r2SCAN0 gives cesium tin iodide (CsSnI3) (space group Pnma) (cell and ions relaxed in r2SCAN+rVV10) (remark: it relaxed far from the starting structure) a theoretical band gap of 1.7 eV. vdW-DF2 predicts that barite-type PbSO4 has a theoretical band gap of 3.8 eV. revPBE+D3 gives wurtzite BeO (space group P6_3mc) (remark: the highest of several in any direction) a LO phonon at Γ of 1100 cm⁻¹. Measurements on it find a zone-centre LO phonon of 1095 cm⁻¹ (wurtzite (bromellite), A1). r2SCAN0 gives Ba2RbP5O15 (space group Pc) (geometry: r2SCAN) a theoretical least direct gap of 8.27 eV. r2SCANh predicts that alpha-WSi2 has an elastic constant C33 of 609 GPa, an elastic constant C44 of 231 GPa and an elastic constant C66 of 224 GPa. Measurements on it find a C33 of 552.3 GPa, a C44 of 211.6 GPa and a C66 of 217.5 GPa. B3LYP gives CsCl-type LaAg (space group Pm-3m) a bulk modulus of 50 GPa. When LaAg (Pm-3m) is measured, the bulk modulus is 48.9 GPa (270 K, from measured elastic constants). GGA-PBEsol gives gold iodide (AuI) (space group P4_2/ncm) a theoretical least direct gap of 1.57 eV. PBE0 gives thenardite (Na2SO4) (space group Fddd) a formation energy of -1.9 eV/atom. Measurements on it find a formation enthalpy of -1387.1 kJ/mol (298.15 K). HSE06+D3 predicts that sodium indium selenide (NaInSe2) (space group R-3m) has a theoretical band gap of 1.9 eV. PBE+D3 predicts that potassium gadolinium fluoride (K3GdF6) (space group P2_1/c) has a formation energy of -3.3 eV/atom. B3LYP gives CdSiP2 (space group I-42d) (remark: without LO-TO splitting) a highest zone-center phonon frequency of 462 cm-1. r2SCAN+rVV10 predicts that cubic SnBaO3 has a bulk modulus of 164 GPa. When it is measured, the bulk modulus is 178 GPa (cubic perovskite, powder, high-pressure x-ray diffraction). B3LYP predicts that PbVO3Cl (space group Pnma) (on the r2SCAN+rVV10 structure) has a theoretical band gap of 3.5 eV. In the lab, PbVO3Cl (Pnma) shows a band gap of 2.25 eV (powder, diffuse reflectance). PBE+D3 predicts that tetragonal ZnF2 has a lattice constant a of 4.759 Å and a lattice constant c of 3.170 Å. As measured, it has a = 4.703, c = 3.134 Å (296 K). optB86b-vdW predicts that 1T-VSe2 has a bulk modulus of 41 GPa. As measured, it has a bulk modulus of 46.5 GPa (1T trigonal, 300 K, high-pressure powder x-ray diffraction). revTPSS predicts that YAlO3 (space group Pnma) has a formation energy of -3.4 eV/atom. In experiments on it, the formation enthalpy is -1813.4 kJ/mol (perovskite, 298 K).